Calculations on rubidium tetraselenotungstate (Pnma) with HSEsol yield a calculated VBM–CBM gap of 1.99 eV. Calculations on ScMg$_{2}$Ni$_{7}$B$_{2}$ (R$\bar{3}$m) with r2SCAN meta-GGA yield a G-modulus of 78 GPa and a Young's modulus of elasticity of 200 GPa. Calculations on mercuric sulfate (I4$_{1}$/amd) with r2SCANh yield a calculated VBM–CBM gap of 3.43 eV. As measured, HgSO4 (Pmn21) has a band gap of 4.13 eV (298 K, UV-Vis-NIR transmittance). With a study of an altermagnet's splitting in HSE06 (with r2SCAN's k-mesh correction), we obtain for LiCuMnS2 (P4222) (remark: from a coarse k-mesh) a HSE06 mean altermagnetic band splitting of 0.052 eV. With r2SCAN+rVV10, we obtain for PdPtSe2 (Pmna) a density of 8.90 g/cm^3, a formation energy with respect to competing phases of 53 meV atom⁻¹ and a cohesive energy of the solid of 4.32 eV atom⁻¹. With AFQMC on cohesion (with the RPA's size correction), we obtain for cadmium metaarsenate (P$\bar{3}$1m) an atomisation energy per atom calculated with AFQMC of 4.11 eV atom⁻¹ and a proportion of the cohesion energy arising from correlation effects of 56 %. With r2SCAN meta-GGA, we obtain for SiOS (R$\bar{3}$) a calculated VBM–CBM gap of 4.57 eV. Calculations on Mn$_{3}$Ag$_{3}$SbAs$_{2}$ (P$\bar{6}$2m) with r2SCAN meta-GGA yield a net magnetic moment μ of 0.00 μB per atom. With HSE06 hybrid DFT, we obtain for Na$_{2}$AuSb (Cmcm) a calculated direct band gap of 0.72 eV and a calculated band gap in the presence of spin-orbit coupling of 0.53 eV. Calculations on LiGa (Fd$\bar{3}$m) with r2SCAN meta-GGA yield a cell volume per atom of 14.7 Å3/atom. In the lab, LiGa (Fd-3m) shows a volume of 14.54 Å³/atom (diffraction). With r2SCAN meta-GGA, we obtain for Zr$_{4}$Al$_{3}$ (P6/mmm) a density of 5.36 g/cm^3, a cohesive energy of the solid of 5.30 eV atom⁻¹ and a total density of states (TDOS) at E$_{F}$ of 0.466 per eV per atom. Measurements on it find a density of 5.3 g/cm³ (given as specific gravity). Calculations on CsYCdSe$_{3}$ (Cmcm) with r2SCAN+rVV10 yield a net magnetic moment μ of 0.00 μB per atom. With DFT (PBE), we obtain for Mo$_{9}$P (Pmm2) a density of 9.54 g/cm^3, a formation energy with respect to competing phases of 36 meV atom⁻¹, a cohesive energy of the solid of 6.14 eV atom⁻¹ and a total density of states (TDOS) at E$_{F}$ of 0.62 per eV per atom. Calculations on barium diselenide (C2/c) with r2SCAN meta-GGA yield a density of 4.84 g/cm^3, a formation energy with respect to competing phases of -5 meV atom⁻¹ and a cohesive energy of the solid of 3.99 eV atom⁻¹. Experimentally, it has a density of 4.94 g/cm³ (ThC2 type, X-ray diffraction). Calculations on tellurium trioxide (Pnma) with HSE06 hybrid DFT yield a calculated direct band gap of 2.87 eV. With r2SCAN+rVV10, we obtain for Tl$_{4}$Ba$_{3}$Se$_{5}$ (R$\bar{3}$m) a ΔH$_{f}$ of -1.39 eV atom⁻¹. Calculations on NiPd2F9 (P321) with r2SCAN+U yield a density of 4.78 g/cm^3 and a formation energy with respect to competing phases of 85 meV atom⁻¹. Calculations on YbVO4 (I41/amd) with r2SCAN meta-GGA yield a density of 6.19 g/cm^3, a formation energy with respect to competing phases of -186 meV atom⁻¹ and a cohesive energy of the solid of 6.08 eV atom⁻¹. With r2SCAN meta-GGA, we obtain for Sr$_{2}$CoScAsO$_{3}$ (P4/nmm) (remark: the magnetic order is undecided) a largest atom-resolved magnetic moment of 0.64 μB, a μ$_{0M}$ of 0.05 T, an abs(P(E$_{F}$)) of 35 % and an E(lowest non-FM order) − E(FM) of 0.0 meV per magnetic atom. With r2SCAN meta-GGA, we obtain for LaRhZn$_{2}$ (Cmcm) a density of 7.88 g/cm^3, a formation energy with respect to competing phases of -17 meV atom⁻¹, a cohesive energy of the solid of 3.68 eV atom⁻¹ and a total density of states (TDOS) at E$_{F}$ of 0.47 per eV per atom. With r2SCAN meta-GGA, we obtain for GdRuBeB$_{3}$ (Cmmm) a cell volume per atom of 10.9 Å3/atom. With r2SCAN meta-GGA, we obtain for NaCoGeO$_{4}$ (P2$_{1}$/m) a net magnetic moment μ of 0.00 μB per atom. Calculations on Cu$_{6}$TaNbSe$_{8}$ (F$\bar{4}$3m) with HSE06 hybrid DFT yield a calculated direct band gap of 2.52 eV, a density of 5.62 g/cm^3 and a formation energy with respect to competing phases of -1 meV atom⁻¹. Calculations on LaSbTe (Pnma) with r2SCAN meta-GGA yield a ΔE for Te(s) release of 1.39 eV atom⁻¹. With HSE06 hybrid DFT, we obtain for Hf$_{2}$SbS$_{5}$I (C2/m) a calculated VBM–CBM gap of 1.55 eV. Calculations on wurtzite magnesium selenide (P6$_{3}$mc) with DD-r2SCANH with spin-orbit coupling yield a calculated VBM–CBM gap of 4.56 eV. Experimentally, MgSe (zinc blende, F-43m) has a band gap of 4.05 eV (300 K). Calculations on KU$_{2}$O$_{6}$ (I4/mmm) with r2SCAN+U (remark: the magnetic order is undecided) yield a largest atom-resolved magnetic moment of 0.88 μB and a μ$_{0M}$ of 0.08 T. With HSE06 hybrid DFT, we obtain for NaNbO2 (P63/mmc) a calculated direct band gap of 2.45 eV, a density of 5.68 g/cm^3 and a formation energy with respect to competing phases of -95 meV atom⁻¹. Calculations on K2PtAs2 (Pbca) with r2SCAN meta-GGA yield a cell volume per atom of 23.5 Å3/atom. With r2SCAN+D4, we obtain for P$_{4}$S$_{5}$I$_{2}$ (P1) a cell volume per atom of 30.4 Å3/atom. Calculations on CBTS (P3$_{1}$21) with r2SCAN meta-GGA yield a cell volume per atom of 23.1 Å3/atom. Calculations on CoFe3Al2O8 (P2221) with r2SCAN+U yield a ΔH$_{f}$ of -2.22 eV atom⁻¹.